Computed values

half-Heusler TiNiSb
functional: DFT-PBEsol
V/N: 16.9 Å³ per atom
experiment: volume = 16.87 Å³/atom (diffraction)

tetragonal Mn3 O4 (I41/amd), r2SCAN+U relaxed structure
functional: B3LYP
theoretical minimum direct band gap: 3.06 eV

orthorhombic PdS2 (Pbca)
functional: DFT-PBE
a-axis length: 5.492 Å
b-axis lattice constant: 5.585 Å
c-axis length: 8.806 Å
experiment: a = 5.46, b = 5.541, c = 7.531 Å (diffraction, on the paper's own axes)

In6S7 (P21/m)
functional: PBE0
V/N: 23.5 Å³ per atom
experiment: volume = 22.86 Å³/atom (diffraction)

tetragonal Cl1 Na3 O4 W1 (P4/nmm)
functional: vdW-DF2
V/N: 17.2 Å³ per atom
experiment: volume = 16.83 Å³/atom (293 K, diffraction)

tetragonal Cu1 Fe1 Se2 (P-42m)
functional: RPBE
V/N: 23.0 Å³ per atom
experiment: Cu1 Fe1 Se2 (P-42c): volume = 21.12 Å³/atom (diffraction)

orthorhombic Ag2 Ge1 S3 (Cmc21)
functional: BLYP
theoretical minimum direct band gap: 0.39 eV
experiment: smallest direct gap = 2.13 eV (powder, UV-vis diffuse reflectance)

monoclinic Ba2 Ga1 Se4 (P21/c)
functional: PBE0
theoretical minimum direct band gap: 2.73 eV
experiment: band gap = 1.63 eV (UV/vis/NIR diffuse reflectance)

rhombohedral Cs1 O8 Te3 Y1 (R-3)
functional: PBE+D3
theoretical minimum direct band gap: 3.43 eV

ZnCr2Se4 (Fd-3m)
functional: rVV10
ΔEf: -0.54 eV atom⁻¹

CaSnSiO5 (C2/c)
functional: PBE+D3
a-axis length: 6.708 Å
b-axis lattice constant: 8.949 Å
c-axis length: 7.183 Å
β angle: 113.35 degrees
experiment: a = 6.668 Å (X-ray diffraction, on the paper's own axes)

cubic perovskite RbCoF3
functional: r²SCAN+U
μ_spin(Co): 2.64 Bohr magnetons
experiment: RbCoF3 (phase not stated): ordered moment = 3 μB (for Co, 4.2 K)